Simulation summary

| compound | symmetry | system | experimental value | theory | remark | result |
|---|---|---|---|---|---|---|
| zinc silicon nitride | R3m, #160 | - | - | PBEsol | - | calculated widest gap near the Fermi level 0.683 eV; calculated gap between filled and empty levels 0.683 eV |
| strontium cerium oxide | P3m1, #156 | Ba_Sr, 1 in 6 | - | HSE06+D3(BJ) | - | calculated widest gap near the Fermi level 3.476 eV; calculated gap between filled and empty levels 3.476 eV |
| Pb2CdS2Se | P3m1, #156 | neutral Se_Pb (next to 6 S), 24-atom cell | - | PBEsol | - | calculated widest gap near the Fermi level 0.510 eV; calculated gap between filled and empty levels 0.510 eV |
| SnSi2Ge3 | Cm | - | - | HSE03 | - | calculated widest gap near the Fermi level 0.783 eV; calculated gap between filled and empty levels 0.783 eV |
| rutile MgF2 | P42/mnm | S substituting for F, 1 in 16 | undoped MgF2 (P42/mnm): band gap = 12.2 eV | PBE0@PBE | doubtful | calculated widest gap near the Fermi level 3.315 eV |
| trilithium arsenide | Fm-3m, #225 | neutral V_As, 64-atom cell | - | HSEsol | doubtful | calculated widest gap near the Fermi level 1.342 eV; net spin moment of the cell 1 μB |
| Mo3WS8 | Imm2, #44 | neutral V_S (site 2 of 4), 24-atom cell | - | HSE06@PBE | - | calculated widest gap near the Fermi level 0.698 eV; calculated gap between filled and empty levels 0.698 eV |
| BiSb3SeTe5 | Cm, #8 | neutral Se_Te (site 2 of 5), 30-atom cell | - | r2SCAN0 | - | calculated widest gap near the Fermi level 0.981 eV; calculated gap between filled and empty levels 0.981 eV |
| InAlN2 | R-3m, #166 | - | Al0.5In0.5N (alloy, wurtzite, P63mc): optical gap = 2.56 eV (film, sputtered on sapphire, degenerate n-type 10^20-10^21 cm-3, Burstein-Moss shifted) | WC | - | calculated widest gap near the Fermi level 1.929 eV; calculated gap between filled and empty levels 1.929 eV |
| monoclinic caustic soda | - | - | - | PBEsol0 | - | calculated widest gap near the Fermi level 5.446 eV; calculated gap between filled and empty levels 5.446 eV |
| Mg3S2Se | I-4m2, #119 | neutral Mg_i, 30-atom cell | - | PBEsol | - | calculated widest gap near the Fermi level 2.134 eV; calculated gap between filled and empty levels 0.616 eV |
| GeSi5N8 | I-4, #82 | - | - | PBEsol | - | calculated widest gap near the Fermi level 3.579 eV; calculated gap between filled and empty levels 3.579 eV |
| alpha-quartz germanium oxide | - | neutral V_O, 27-atom cell | undoped GeO2 (hexagonal, quartz type, P3121): band gap = 6.6 eV | r2SCAN | - | calculated widest gap near the Fermi level 4.019 eV; calculated gap between filled and empty levels 4.019 eV |
| Ga2AlAs2P | I-4m2 | - | - | PBEsol | - | calculated widest gap near the Fermi level 1.055 eV; calculated gap between filled and empty levels 1.055 eV |
| WMo2S6 | Cm, #8 | - | - | HSE06@PBE | - | calculated widest gap near the Fermi level 1.292 eV; calculated gap between filled and empty levels 1.292 eV |
| Pb2ZrTiO6 | P4mm | - | - | HSE06 | - | calculated widest gap near the Fermi level 3.631 eV; calculated gap between filled and empty levels 3.631 eV |
| lithium hydride | Fm-3m, #225 | - | - | HSE06 | - | calculated widest gap near the Fermi level 3.961 eV; calculated gap between filled and empty levels 3.961 eV |
| Zn2SeTe | R3m, #160 | neutral V_Zn (next to 3 Se and 1 Te), 28-atom cell | undoped ZnSe0.5Te0.5 (alloy, F-43m): band gap = 2.12 eV | PBEsol | - | calculated widest gap near the Fermi level 1.013 eV; calculated gap between filled and empty levels 0.000 eV |
| InScO3 | R3c | Ce substituting for In, 1 in 8 | - | PBE | doubtful: the moment doesn't fit the electron count, so bands are partly filled on this k-mesh | calculated widest gap near the Fermi level 2.767 eV; calculated gap between filled and empty levels 0.000 eV |
| normal spinel cobalt gallate | - | - | optical gap = 3.55 eV (spinel, single crystal, pseudo-direct, optical absorption) | HSE06 | - | calculated widest gap near the Fermi level 3.312 eV; calculated gap between filled and empty levels 3.312 eV; largest spin moment on one atom 2.700 μB |
| TiGeO4 | Cmmm, #65 | neutral V_Ge, 24-atom cell | - | HSE06 | - | calculated widest gap near the Fermi level 1.835 eV; calculated gap between filled and empty levels 1.543 eV; net spin moment of the cell 4 μB; largest spin moment on one atom 0.955 μB |
| Mg4AsBr3Cl2 | P31m, #157 | neutral Cl_Br, 30-atom cell | - | r2SCAN+rVV10 | - | calculated widest gap near the Fermi level 2.602 eV; calculated gap between filled and empty levels 2.602 eV |
| Al4P3As | P-4m2, #115 | neutral V_P (site 2 of 2), under +1.5% of biaxial strain in the (001) plane, 32-atom cell | - | PBE | doubtful | calculated widest gap near the Fermi level 0.900 eV |
| Be2Al3GaO8 | Pm, #6 | Cd_Al (site 2 of 3), 1 in 9 | - | HSEsol | - | calculated widest gap near the Fermi level 3.455 eV; calculated gap between filled and empty levels 1.357 eV; net spin moment of the cell 1 μB; largest spin moment on one atom 0.650 μB |
| BaCuF4 | Cmc21, #36 | - | - | HSEsol | doubtful | calculated widest gap near the Fermi level 2.989 eV |
| Cd2HgS3 | Cm, #8 | Sb_S (next to 2 Cd and 2 Hg), 1 in 15 | - | PBE | - | calculated widest gap near the Fermi level 0.215 eV; calculated gap between filled and empty levels 0.000 eV |
| Al2AsSb | P2, #3 | Si_Al (site 2 of 2), 1 in 12 | - | PBEsol | - | calculated widest gap near the Fermi level 0.565 eV; calculated gap between filled and empty levels 0.000 eV |
| Sr3GaP3 | Cmce | - | - | HSEsol | - | calculated widest gap near the Fermi level 1.276 eV; calculated gap between filled and empty levels 1.276 eV |
| Bi2O2S | Fmmm | - | - | PBE | - | calculated widest gap near the Fermi level 0.774 eV; calculated gap between filled and empty levels 0.774 eV |
| InScCdO4 | R3m | Cl substituting for O (next to 3 Sc), 1 in 16 | - | HSEsol | doubtful: the moment doesn't fit the electron count, so bands are partly filled on this k-mesh | calculated widest gap near the Fermi level 2.328 eV; calculated gap between filled and empty levels 0.000 eV; net spin moment of the cell 0.750 μB; largest spin moment on one atom 0.071 μB |
| SnSSe | P3m1, #156 | P_Se (site 1 of 5), 6.67% P | SnSSe (alloy, P-3m1): band gap = 1.59 eV (nanostructure, diffuse reflectance) | r2SCAN0 | doubtful: the run may have ended in a false, metastable or unconverged electronic or spin state | calculated widest gap near the Fermi level 1.109 eV; calculated gap between filled and empty levels 0.000 eV; net spin moment of the cell 0.000 μB; largest spin moment on one atom 0.000 μB |
| cubic Y2O3 | Ia-3 | neutral O vacancy, 40-atom cell | undoped Y2O3 (Ia-3): band gap = 5.5 eV | HSE06@PBE | - | calculated widest gap near the Fermi level 3.837 eV; calculated gap between filled and empty levels 1.745 eV |